PbSb2O6-type calcium metaantimonate by PBEsol -> volume 13.4 Å³ per atom [lab value: volume 13.27 Å³/atom (294 K, diffraction)]
ordered W0.5Mo0.5N (space group P-6m2) by r2SCAN -> volume 10.2 Å³ per atom
AuCu3-type YSn3 (space group Pm-3m) by r2SCAN -> volume 25.9 Å³ per atom
KO3Br (space group R3m) by MACE-MPA-0+D3(BJ) (machine-learned potential) -> volume 17.9 Å³ per atom [lab value: volume 16.95 Å³/atom (diffraction)]
cubic cadmium monosulfide (space group F-43m), under biaxial strain of -1.2% in the (001) plane by PBE -> volume 25.9 Å³ per atom [lab value: unstrained CdS (F-43m): volume 24.81 Å³/atom (diffraction)]
Lu (space group P63/mmc) by PBEsol -> volume 27.5 Å³ per atom [lab value: volume 29.69 Å³/atom (diffraction)]
gallium(III) antimonide, external pressure of 2 GPa by LDA -> volume 27.2 Å³ per atom
gallium(III) fluoride (space group R-3c) by PET-OMAD-S (machine-learned potential) -> volume 11.8 Å³ per atom [lab value: volume 11.77 Å³/atom (293 K, diffraction)]
rutile ZnF2 (space group P42/mnm), +1% biaxial strain in the (001) plane by PBEsol -> volume 11.8 Å³ per atom [lab value: unstrained ZnF2 (P42/mnm): volume 11.56 Å³/atom (diffraction)]
YAlN2 (space group P3m1), at 6 GPa by PBEsol -> volume 13.5 Å³ per atom
trigonal yttrium oxide fluoride, external pressure of 2.5 GPa by PBEsol -> volume 12.5 Å³ per atom [lab value: YOF (R-3m) at ambient pressure: volume 13.10 Å³/atom (diffraction)]
ordered In0.5Ga0.5N (space group R-3m) by SevenNet-l3i5 (machine-learned potential) -> volume 11.4 Å³ per atom
3C-SiC (space group F-43m), -3% uniaxial strain along [001] by PET-OMAD-S (machine-learned potential) -> volume 10.2 Å³ per atom [lab value: unstrained SiC (F-43m): volume 10.35 Å³/atom (diffraction)]
gallium monophosphide by GFN1-xTB (tight binding) -> volume 22.5 Å³ per atom [lab value: volume 20.24 Å³/atom (diffraction)]
pyrite-type MgSe2 by PBEsol -> volume 22.1 Å³ per atom
SiSn (space group P-6m2), +2.25% biaxial strain in the (0001) plane by PBE -> volume 28.9 Å³ per atom
ordered AlP0.5As0.5 (space group P-4m2), under biaxial strain of +1.5% in the (001) plane by PBEsol -> volume 21.9 Å³ per atom
KAgCl2 (space group P4/mmm) by PBE -> volume 26.4 Å³ per atom
α-GeTe (space group R3m) by AM05 -> volume 26.4 Å³ per atom [lab value: GeTe (Fm-3m): volume 26.81 Å³/atom (diffraction)]
lithium hydride (space group Fm-3m) by LDA -> volume 7.5 Å³ per atom [lab value: volume 8.16 Å³/atom (diffraction)]
ordered Sn0.25Si0.75 (space group P3m1), under biaxial strain of -1.6% in the (0001) plane by PET-OMat-S (machine-learned potential) -> volume 23.3 Å³ per atom
4H-metallic silver, under biaxial strain of -3% in the (0001) plane by PET-OMat-S (machine-learned potential) -> volume 17.2 Å³ per atom [lab value: unstrained Ag (P63/mmc): volume 18.04 Å³/atom (diffraction)]
elemental rhodium by BLYP -> volume 14.9 Å³ per atom [lab value: volume 13.75 Å³/atom (diffraction)]
ε-HfH2 (space group I4/mmm) by PBE -> volume 8.7 Å³ per atom [lab value: volume 8.79 Å³/atom (diffraction)]
ordered Mg0.25Cd0.75Ag (space group Im-3m) by PBEsol -> volume 18.0 Å³ per atom
TaAl (space group Pm-3m) by PBE -> volume 16.8 Å³ per atom
antifluorite dirhodium phosphide by PBE -> volume 14.2 Å³ per atom [lab value: volume 13.90 Å³/atom (diffraction)]
CaAl2Si2-type BaMg2As2 (space group P-3m1) by PBEsol -> volume 26.4 Å³ per atom
yttrium hypocarbide (space group R-3m) by PET-OMAD-S (machine-learned potential) -> volume 22.2 Å³ per atom [lab value: volume 22.71 Å³/atom (diffraction)]
hcp rhenium (space group P6_3/mmc) by PBE -> volume 15.0 Å³ per atom [lab value: volume 14.71 Å³/atom (diffraction)]
Heusler MgNi2Sn by LDA -> volume 13.6 Å³ per atom [lab value: volume 14.17 Å³/atom (diffraction)]
half-Heusler HfNiSi, external pressure of 4 GPa by r2SCAN -> volume 15.6 Å³ per atom